DFT results

formula  symmetry  case  experimental value  functional  remark  result
Sr2Be2AsP3  #44  -  -  r2SCAN meta-GGA  -  atomic volume 19.5 A^3/atom
PbSb2O6-type CaSb2O6  -  -  -  r2SCAN meta-GGA  -  net spin moment 0.00 μ_B/atom
SnNbS2  #194  -  -  r²SCAN+rVV10  -  computed energy gap 0.00 eV
ReP  #62  -  ReP (phase not stated): density = 12 g/cm³  r2SCAN meta-GGA  -  ρ_calc 13.17 g/cm^3; energy of cohesion 5.79 eV atom⁻¹; D(E_F) 0.575 per eV per atom
AsPSe3  #146  -  -  r2SCAN meta-GGA  -  ΔE_f -0.02 eV atom⁻¹
MgTeO4  #13  -  -  DD-r²SCANH with spin-orbit coupling  -  computed energy gap 5.27 eV
SbNF8  Cm  -  -  r²SCAN+D4  -  atomic volume 15.1 A^3/atom
Cs2(CN)(N3)  #62  -  -  r2SCAN meta-GGA  -  ω_max(Γ) without LO-TO splitting 2131 cm⁻¹; position of the strongest Raman peak between 120 and 400 cm⁻¹ 147 cm⁻¹; Raman efficiency of the most intense line between 120 and 400 cm⁻¹ 220.9 10⁻⁹ per cm and steradian; differential Raman cross-section per unit volume summed over all non-LO lines between 120 and 400 cm⁻¹ 471.3 10⁻⁹ per cm and steradian; Raman area ratio A_peak/A_total (strongest peak within 120–400 cm⁻¹ over full spectrum) 28 %
TaWSi  #189  -  -  DFT (PBE)  -  net spin moment 0.00 μ_B/atom
Na3BO3  #62  -  -  r2SCAN meta-GGA  -  ΔE_f -2.14 eV atom⁻¹
PbF2  #38  -  -  r2SCAN meta-GGA  -  net spin moment 0.00 μ_B/atom
Sc2TcBe  #225  -  -  DFT (PBEsol)  -  logarithmic average phonon frequency ω_log 19.4 meV; London penetration depth λ_L in the clean limit 52 nm; ξ_clean 137 nm; superconducting gap variation over the Fermi surface 11 %; λ⟨ω²⟩ 386 meV²
fluorite-type CoSi2  #225  -  -  DFT (PBEsol)  -  logarithmic average phonon frequency ω_log 26.3 meV; London penetration depth λ_L in the clean limit 36 nm; ξ_clean 2398 nm; λ⟨ω²⟩ 407 meV²
Mn3Ge2Te5  #164  -  -  r²SCAN+rVV10  -  highest magnetic moment on any atom 4.38 μ_B; saturation magnetisation μ_0M_s 0.00 T; energy of the lowest non-ferromagnetic order relative to the ferromagnetic state -102 meV per magnetic atom
V2O5  P4/n  -  V2O5 (Pmmn): smallest direct gap = 2.3 eV (powder, diffuse reflectance)  HSE06 hybrid DFT  -  computed minimum direct energy gap 2.56 eV
BaSn(PO4)2  #148  -  BaSn(PO4)2 (C2/m): density = 4.369 g/cm³ (single crystal, 298 K, X-ray density, single-crystal X-ray diffraction)  r2SCAN meta-GGA  -  ρ_calc 4.70 g/cm^3; formation energy ΔE_cp relative to the most competing phases -29 meV per atom; energy of cohesion 5.49 eV atom⁻¹
Li2MgZnSb2  #122  -  -  optB86b-vdW  -  ΔE_f -0.46 eV atom⁻¹
SrTlAs  Pnma  -  -  r²SCAN+rVV10  -  net spin moment 0.00 μ_B/atom
K4S3Cl2  #26  -  -  at 0 K, r²SCAN+rVV10  -  maximum clamped Pockels coefficient r^S 11.58 pm/V; maximum clamped electro-optic figure of merit n³r 65.8 pm/V; clamped n³r/ε in the optimal direction (ε parallel to the applied field) 11.16 pm/V
AcBiTe  #62  -  -  r2SCAN meta-GGA  -  ΔE_f -1.39 eV atom⁻¹
YO(IO3)  Pca21  -  -  r2SCAN meta-GGA  without LO-TO splitting  highest-frequency Γ mode without LO–TO splitting 797 cm⁻¹
TlOCl  #59  start: r²SCAN  -  G0W0 from r²SCAN  -  minimum over k of E_c(k) − E_v(k) in r2SCAN-based G0W0 1.92 eV; r2SCAN-based G0W0 direct–fundamental gap difference 0.31 eV
PdCuH2  #123  -  -  r2SCAN meta-GGA  -  net spin moment 0.00 μ_B/atom
LiSr2Sn3  #59  -  -  r²SCAN+rVV10  -  largest principal value of the plasma frequency tensor 4.66 eV; range of the plasma energy ħω_p over all directions (highest minus lowest) 3.64 eV
CdP4  #14  temperature: 300  -  Boltzmann equation in PET-MAD, on a structure that the potential relaxed and DFT didn't  -  mean lattice thermal conductivity κ_L at 300 K (BTE, machine learning potential) 1.12 W/mK; largest eigenvalue of the κ_l tensor at 300 K (MLIP + BTE) 1.41 W/mK; MLIP-BTE phonon thermal conductivity at 300 K, minimised over all directions 0.73 W/mK; anisotropy factor κ_lat(max)/κ_lat(min) at T = 300 K from the BTE with MLIP force constants 1.94; directionally averaged lattice thermal conductivity κ_L of the isotopically pure crystal at 300 K from the phonon BTE with an ML potential 1.12 W/mK; average phonon linewidth-to-frequency ratio at 300 K from the Boltzmann transport equation with a machine-learned interatomic potential 4.5 %
CaCuSb  #194  element: Sb  -  PBEsol, harmonic  -  lowest zone-centre optic phonon wavenumber calculated with PBEsol (negative when imaginary) 37 cm⁻¹; GGA-PBEsol frequency of the top Gamma-point phonon excluding the LO shift 221 cm⁻¹; PBEsol frequency of the softest cell-doubling mode (negative values denote imaginary modes) 44 cm⁻¹; most negative imaginary-mode wavenumber calculated with the PBEsol functional (0 if none) 0 cm⁻¹; ω_max (PBEsol phonons) 222 cm⁻¹; average phonon wavenumber in GGA-PBEsol 134 cm⁻¹
NaW3O9  #65  -  -  r²SCAN+rVV10, from the Fermi surface  -  mean intraband plasma frequency 4.03 eV
SrCdSbP  #129  -  -  r²SCAN+rVV10  -  ΔE_f -0.70 eV atom⁻¹
YOBr2  #12  -  -  HSE06 hybrid DFT  -  computed energy gap 3.27 eV
Hg5As2I4  #82  -  -  r²SCAN+rVV10  -  hole effective mass in the heaviest direction 1.49 m₀; VB1–VB2 splitting at the VBM 0.24 eV; smallest vertical gap to the next band up among states near the conduction band edge 1.71 eV; smallest separation ΔE_min to the next band for near-edge hole states 0.02 eV; energy of the lowest opposite-spin conduction state above the conduction band minimum 0.00 eV; absolute VBM offset between spin channels 0.00 eV
NaBiCl4  #2  -  -  r2SCAN meta-GGA  -  atomic volume 26.6 A^3/atom
SrNiPbSn  #63  -  -  r2SCAN meta-GGA  -  atomic volume 25.3 A^3/atom